Computed values

| compound | symmetry | case | theory | remark | result | experiment |
|---|---|---|---|---|---|---|
| TiRh3 | Pm-3m | - | PET-OMAD-S (machine-learned potential) | - | cell volume per atom 13.7 Å³/atom | volume = 13.96 Å³/atom (diffraction) |
| Zr-V-Ru compound ZrV3Ru4 | P4/mmm, #123 | - | HSE06 | - | total magnetic moment per atom 0.38 Bohr magnetons per atom | - |
| Ag-Cu-Zn compound Ag2Cu3Zn | P4/mmm, #123 | - | r2SCAN | - | heat of formation 0.05 eV/atom | - |
| ordered KBr0.2I0.8 | I4/mmm, #139 | - | PBEsol+D3(BJ) | - | average electron effective mass 0.34 m₀ | - |
| TaRh2B4 (tantalum rhodium boride) | Immm, #71 | +1.5% uniaxial strain along [001], other dimensions held | r2SCAN | - | density of states N(E) averaged over approximately E_F ± 0.2 eV 0.212 states/eV per atom; energy relative to the unstrained structure 3.675 meV/atom; uniaxial normal stress (compression negative) 8.151 GPa | - |
| Zr3Ti3Ga2P (zirconium titanium gallium phosphide) | P-62m, #189 | - | PET-OMat-S (machine-learned potential) | - | bulk modulus K 120 GPa | - |
| Ti-Pd-Zn compound Ti2PdZn | I4/mmm, #139 | - | WC | doubtful: it includes the strain energy of another functional's geometry | heat of formation -0.39 eV/atom | - |
| Mg-Sc-Co-Ni compound MgScCo3Ni | R3m, #160 | - | OFR2 | - | density of states N(E) averaged over approximately E_F ± 0.4 eV 0.899 states/eV per atom; near-E_F spin polarization -43.15 %; largest single-site spin moment (m_max) 1.347 μ_B | - |
| Ir-Cu-Zn-Ga compound IrCuZnGa | I-4m2, #119 | - | r2SCAN | - | cell volume per atom 13.3 Å³/atom | - |
| SbF3 | Ama2 | - | HSE06+D3 | without LO-TO splitting | highest phonon wavenumber at q = 0 (without LO–TO splitting) 588 1/cm | - |
| Ta-Cr compound Ta5Cr | P4/mmm, #123 | - | r2SCAN+rVV10 | - | density of states N(E) averaged over approximately E_F ± 0.2 eV 1.184 states/eV per atom | - |
| AlSF | P4/nmm, #129 | - | vdW-DF-cx | - | cell volume per atom 13.1 Å³/atom | - |
| Ca-Ag-Zn compound CaAgZn2 | R-3m, #166 | - | PBEsol | - | elastic-constant Debye temperature T_D 234.2 K | - |
| Ti-Fe-Al compound Ti3FeAl4 | P4/mmm, #123 | on the lattice of Mn3FeAl4 | PBEsol+SOC | - | density of states N(E) averaged over approximately E_F ± 0.2 eV 0.841 states/eV per atom | - |
| Au2SiS3 | Cmc21 | - | MACE-MPA-0 (machine-learned potential) | - | Voigt–Reuss–Hill shear modulus 12.51 GPa; isotropic Young's modulus in the Voigt–Reuss–Hill (VRH) scheme 28.70 GPa; VRH Poisson's ratio 0.147; polycrystalline P-wave velocity 2.232 km/s; polycrystalline transverse sound velocity 1.436 km/s; elastic-constant Debye temperature T_D 163.6 K | - |
| WAs2 (tungsten arsenide) | P-6m2, #187 | - | HSE06 | without LO-TO splitting | highest phonon wavenumber at q = 0 (without LO–TO splitting) 336 1/cm | - |
| Pb7Sn3 | C2/m | - | PBEsol | - | cell volume per atom 29.0 Å³/atom | - |
| ClF | P2_1/c, #14 | - | rVV10 | - | calculated minimum vertical band gap 1.736 eV | - |
| ordered In0.5Al0.25Ga0.25P0.75As0.25 | Cm, #8 | -1% biaxial strain in the (010) plane | PBEsol | - | cell volume per atom 23.0 Å³/atom | - |
| ScAgSeTe | R-3m | at 0.5 GPa | r2SCAN+SOC | - | cell volume per atom 24.7 Å³/atom | - |
| Rb2K2AuICl2 | P2/m, #10 | - | PBEsol | - | heat of formation -1.39 eV/atom | - |
| ZrRu2Si (zirconium ruthenium silicide) | Fm-3m, #225 | at 3 GPa | PBEsol+DMFT | - | maximum long-time d-shell magnetic moment in the paramagnetic phase 0.000 μ_B; max. instantaneous d moment 1.433 μ_B | - |
| Mg4Cd2Te5Se | P1, #1 | - | PBEsol+D3 | doubtful: it includes the strain energy of another functional's geometry | mixing enthalpy with respect to Cc Mg2CdTe3 and Cc Mg2CdSe3 11.97 meV/atom | - |
| Lu-Ru-Ni compound Lu2RuNi3 | R-3m, #166 | - | r2SCAN+rVV10 | - | cell volume per atom 14.8 Å³/atom | - |